{"compound": "ScInW₂O₈", "space_group": "#164", "method": "r2SCAN", "remark": "without LO-TO splitting", "highest phonon wavenumber at q = 0 (without LO–TO splitting) [cm^-1]": 1013}
{"compound": "Rh₃Al", "space_group": "#194", "method": "HSE06", "DOS within ~0.2 eV of E_F [states/eV per atom]": 0.498}
{"compound": "B₃AlN₂As₂", "space_group": "#8", "method": "HSE06", "electron band mass [m0]": 0.53}
{"compound": "NiAl", "space_group": "P213", "method": "HSE06", "DOS within ~0.2 eV of E_F [states/eV per atom]": 0.243}
{"compound": "Cd5MgS4Te2", "space_group": "P3m1", "method": "vdW-DF3-opt1", "formation energy [eV atom⁻¹]": -0.69}
{"compound": "Cs3BrI2", "space_group": "P-3m1", "method": "BLYP", "formation energy [eV atom⁻¹]": -1.99}
{"compound": "AlIn2GaO6", "space_group": "P-6m2", "system": "on the lattice of ScIn2GaO6", "method": "CAM-B3LYP", "calculated electronic band gap [eV]": 5.96}
{"compound": "2H-Ag", "system": "[0001]–[112̄0] shear strain: +2.25%", "method": "HSE06", "calculated electronic band gap [eV]": 0.00, "observed": "unstrained Ag (Fm-3m): band gap = 0 eV (a metal, no gap)"}
{"compound": "MnRh₂Al₃", "space_group": "#123", "system": "+3% (110) biaxial strain, out-of-plane dimension fixed", "method": "LDA", "DOS within ~0.2 eV of E_F [states/eV per atom]": 0.352, "spin polarization around the Fermi energy [%]": -9.51, "largest single-site spin moment (m_max) [μB]": 2.390}
{"compound": "ordered Al₀.₅Ga₀.₅Sb₀.₂₅As₀.₇₅", "space_group": "#25", "system": "+1.5% (001) biaxial strain", "method": "DD-RSH-CAM", "calculated smallest direct gap [eV]": 1.355}
{"compound": "BaYNO", "space_group": "#123", "method": "BLYP", "remark": "doubtful: the gap is so narrow that the bands may be inverted", "electron band mass [m0]": 0.27}
{"compound": "Ca₂Pd₃Si", "space_group": "#166", "method": "PBEsol", "bulk modulus B [GPa]": 108}
{"compound": "K₂MgGeO₄", "space_group": "#82", "method": "PBEsol", "⟨ε_∞⟩": 2.854, "zero-frequency electronic refractive index (directional average)": 1.689, "birefringence n_∥ − n_⊥ relative to the optic axis": -0.010}
{"compound": "SrNiSeO₆", "space_group": "#149", "system": "at 4 GPa", "method": "LDA", "remark": "doubtful", "⟨ε_∞⟩": 5.786, "zero-frequency electronic refractive index (directional average)": 2.405}
{"compound": "Ti₄WPd₃", "space_group": "#123", "method": "WC", "calculated electronic band gap [eV]": 0.00}
{"compound": "Mg₃Sc₂Ru", "space_group": "#123", "method": "r2SCAN+SOC", "DOS within ~0.2 eV of E_F [states/eV per atom]": 0.406}
{"compound": "La₂RuZn₃", "space_group": "#166", "method": "HSE06", "DOS within ~0.2 eV of E_F [states/eV per atom]": 0.632}
{"compound": "PdCu₄Sn", "space_group": "#216", "method": "MS1", "V/N [Å3/atom]": 13.4}
{"compound": "ordered Ge₀.₆₂₅Si₀.₃₇₅", "space_group": "#8", "system": "+2% (010) biaxial strain, out-of-plane dimension fixed", "method": "B3LYP+SOC", "calculated electronic band gap [eV]": 1.12}
{"compound": "MgHfNi4", "space_group": "F-43m", "method": "MACE-MPA-0 (machine-learned potential)", "formation energy [eV atom⁻¹]": -0.43}
{"compound": "In₃PSb₂", "space_group": "#156", "method": "r2SCAN", "V/N [Å3/atom]": 31.9}
{"compound": "Mg₅Co", "space_group": "#123", "method": "MACE-MPA-0 (machine-learned potential)", "remark": "doubtful: it relaxed to a cell whose proportions differ from the given one's by over 8%", "C44 [GPa]": 30.04, "polycrystalline Poisson's ratio ν (Hill average)": 0.295, "aggregate compressional wave velocity V_P [km s⁻¹]": 5.417, "speed of sound (shear waves, polycrystal) [km s⁻¹]": 2.923, "Debye characteristic temperature from elastic data [K]": 359.1}
{"compound": "KGaGeS₄", "space_group": "#82", "method": "HSE06", "remark": "doubtful", "harmonic average of the effective mass of holes over crystal directions [m0]": 1.188}
{"compound": "Cd₂GeSe₄", "space_group": "#121", "system": "+2.4% (001) biaxial strain, out-of-plane dimension fixed", "method": "r2SCAN", "mean NN distance [Å]": 2.464, "shortest Se–neighbor distance in the first coordination shell [Å]": 2.375, "longest Se bond length in the first coordination shell [Å]": 2.687}